MEAM (force field) predicts that the (10-11) surface of CoPt4 in R-3m (4.7 Å film) has a surface energy of 2.13 J/m².

DFT (PBEsol) gives the (10-11) surface plane of Ba4Zn2In in R-3m (9.8 Å film) a surface energy of 0.32 J/m².

HSE06 hybrid DFT gives the (001) surface plane of ordered Cd0.8Hg0.2O in I4/m (7.1 Å film) (remark: doubtful: it includes the strain energy of another functional's geometry) a surface energy of 0.59 J/m².

r2SCAN+rVV10 predicts that ordered W0.4Mo0.6S2 in Cm has a volume of 18.1 Å³ per atom.

PET-OMat-S (machine-learned potential) gives the (110) surface plane of FeCo5Al4 in P4/mmm (4.0 Å film) a surface energy of 2.12 J/m².

HSE06 hybrid DFT predicts that the (001) surface plane of Sc2GaSn3 in I4_1/amd (15.1 Å film) has a work function of 4.09 eV.

PET-OMat-S (machine-learned potential) gives Sc4AgCu in P4/mmm a bulk modulus of 66 GPa.

HSE06 hybrid DFT predicts that the (010) surface plane of AcLaS4 in Cm (5.2 Å film) has an electron affinity of 2.13 eV.

DFT (PBEsol) predicts that the v_Pd (q = 0) defect (next to 2 Ca, 2 Nb and 8 Pd) in CaNbPd6 in P4/mmm (32-atom cell, from the pure elements) has a formation energy of 1.97 eV.

HSE06 hybrid DFT gives the Al_Cr defect in Cr2MoVN4 in P-6m2 (25% Al) a density of states within about 0.4 eV of the Fermi level of 0.261 states/eV per atom.

HSE06 hybrid DFT gives the Ru_Hf defect in zircon-type HfSiO4 (1 in 8) (remark: doubtful: it includes the strain energy of another functional's geometry) a substitution energy of 10.99 eV.

Experimentally, InN (P63mc) has a band gap of 0.7 eV (photoluminescence). B3PW91 predicts that wurtzite InN in P6_3mc has a calculated widest gap near the Fermi level of 0.995 eV and a calculated gap between filled and empty levels of 0.995 eV.